Crystal & Symmetry & System & measured & Functional & Remark & Result \\
\hline
NiGe4 & P4/nbm & - & - & PBEsol & doubtful & electronic density of states near the Fermi level (within about 0.2 eV) 0.357 states/eV per atom \\
beta-GaTe & - & - & GaTe (P63/mmc): smallest direct gap = 1.45 eV (film, optical transmission) & sX-LDA & - & computed largest gap near E$_{F}$ 0.614 eV; computed E$_{LUMO}$ − E$_{HOMO}$ 0.614 eV \\
RbNaMgO$_{2}$ & C2/c & - & - & HLE16 & - & electron effective mass m* 0.47 m₀ \\
SnGe$_{5}$SeTe$_{5}$ & Pm & point defect Bi$_{Sn}$, site fraction 1/4 & - & HSE06 & doubtful: it includes the strain energy of another functional's geometry & ΔE$_{sub}$ 0.9 eV \\
VPt$_{3}$ & Pm-3m & point defect Mg$_{Pt}$, site fraction 1/24 & - & PBEsol+DMFT & - & maximum dynamically screened moment of a d shell in the paramagnetic state 1.479 μB; largest instantaneous d-shell moment m$_{inst}$ 2.274 μB \\
Au$_{2}$CuSn$_{4}$ & C2/m & - & - & HSE06 & - & electronic density of states near the Fermi level (within about 0.2 eV) 0.290 states/eV per atom \\
Li$_{3}$MgAl$_{4}$ & P-4m2 & neutral point defect Al$_{Li}$ (next to 8 Al, 2 Li and 2 Mg), 32 atoms/cell & - & r2SCAN & - & avg. 1NN radial relaxation around the defect (+ outward, − inward) -0.004 Å; maximum host-atom displacement Δr$_{max}$ 0.155 Å \\
Y$_{3}$PAs$_{2}$ & C2/m & - & - & r2SCAN & - & electronic density of states near the Fermi level (within about 0.4 eV) 0.089 states/eV per atom \\
Ag4TeO5 & I4/m & (100) surface, 12.4 Å film & - & r2SCAN & - & electronic density of states near the Fermi level (within about 0.2 eV) 0.428 states/eV per atom \\
MgAg$_{5}$Zn$_{2}$ & I4/mcm & neutral point defect Ag$_{Mg}$, 32 atoms per supercell, pure elements as reference & - & r2SCAN-L & doubtful: it includes the strain energy of another functional's geometry & defect formation enthalpy ΔH$_{f}$ 0.4 eV \\
Co$_{5}$Cu$_{2}$ & R-3m & (11-20) face, thickness t = 6.2 Å & - & r2SCAN & - & net magnetization 1.3 μ_B/atom \\
Zr2TaTe6 & C2/m & - & - & r2SCAN+D3(BJ) & - & heat of formation -0.8 eV per atom \\
Pd$_{7}$Te & Fm-3m & neutral point defect Pd$_{Te}$, 32 atoms/cell & - & r2SCAN & - & electronic density of states near the Fermi level (within about 0.4 eV) 1.342 states/eV per atom \\
2H-TaS2 & P63/mmc & Bi substituting for Ta, 25% Bi & - & mBEEF & - & electronic density of states near the Fermi level (within about 0.4 eV) 0.633 states/eV per atom \\
Pt$_{4}$S$_{3}$Se$_{5}$ & Pm & 2D sheet, 1L nanosheet & - & HSE06+D3 & doubtful & E$_{vac}$ − E$_{CBM}$ 4.2 eV \\
MgCu$_{2}$SiS$_{3}$Se & Cm & point defect As$_{S}$ (site 2 of 2), site fraction 1/12 & - & LDA & doubtful: it includes the strain energy of another functional's geometry & ΔE$_{sub}$ 2.2 eV \\